crystal & space group & system & functional & remark & V/N [Å3/atom] & experimental value \\
\hline
Pu2Ir3Rh3B4 & P6/mmm & 1 + 1 superlattice & PBEsol & - & 13 & - \\
Pt2SnGeO2 & Pc & 1 + 1 superlattice & PBEsol & - & 15 & - \\
Zr$_3$Ta$_3$Al$_2$ & R32, No. 155 & - & BEEF-vdW & - & 19 & - \\
MgZnPN$_3$ & Cm, No. 8 & superlattice with 2/2 periodicity & PET-OMat-S (machine-learned potential) & - & 11 & - \\
Sc4AuCuAgCd & R-3m & 2 + 2 superlattice & HSE12s & - & 20 & - \\
alpha-tungsten & - & - & EAM (force field) & - & 16 & volume 15.85 Å³/atom (diffraction) \\
Sr$_2$AgMg & P2$_1$/m, No. 11 & - & vdW-DF-cx & - & 34 & - \\
Fe$_3$Co$_3$Ni$_2$ & P2/m, No. 10 & superlattice with 1/1 periodicity & PET-OMat-S (machine-learned potential) & - & 11 & - \\
Sr$_2$BiBr & R$\bar{3}$m, No. 166 & - & r2SCAN & - & 38 & - \\
Ca$_2$Cu$_2$BiSb & P$\bar{4}$m2, No. 115 & superlattice with 1/1 periodicity & r2SCAN & - & 24 & - \\
TaMoCr2C2 & Pm & - & r2SCAN & - & 11 & - \\
Cd$_2$Ti$_4$SiC & P2/c, No. 13 & superlattice with 2/2 periodicity & PET-OMAD-S (machine-learned potential) & doubtful: it relaxed to a cell whose proportions differ from the given one's by over 8% & 16 & - \\
ordered Pd$_3$Al$_{0.5}$In$_{0.5}$ & R$\bar{3}$m, No. 166 & superlattice with 2/2 periodicity & HSE06 & - & 15 & - \\
Li$_2$Nb$_2$FeRuPb$_2$ & P$\bar{4}$m2, No. 115 & superlattice with 2/2 periodicity & SevenNet-0+D3(BJ) (machine-learned potential) & - & 15 & - \\
Cu$_3$FeS$_4$ & P$\bar{4}$3m, No. 215 & - & SevenNet-l3i5 (machine-learned potential) & - & 19 & - \\
CrW$_3$ & Immm, No. 71 & - & PBEsol & - & 15 & - \\
Rb$_4$CuAgP$_2$ & Amm2, No. 38 & superlattice with 2/2 periodicity & PET-OMAD-S (machine-learned potential) & - & 29 & - \\
Mg2Sn2SbPAs2 & P1 & 2 + 2 superlattice & HSE06 & - & 28 & - \\
Ag$_2$AlInSe$_4$ & Pm, No. 6 & superlattice with 1/1 periodicity & PBEsol & - & 26 & - \\
scheelite-type calcium molybdate & - & - & PBEsol & - & 13 & volume 12.98 Å³/atom (diffraction) \\
gamma'-molybdenum monocarbide & P6$_3$/mmc, No. 194 & - & PET-OMat-S (machine-learned potential) & - & 10 & - \\
nickel carbide & P6$_3$22, No. 182 & - & r2SCAN & - & 10 & - \\
Ni$_2$PdPtSi$_2$ & P4mm, No. 99 & superlattice with 1/1 periodicity & PET-OMat-S (machine-learned potential) & - & 13 & - \\
VMoGe$_4$ & Cmmm, No. 65 & superlattice with 1/1 periodicity & r2SCAN+SOC & - & 15 & - \\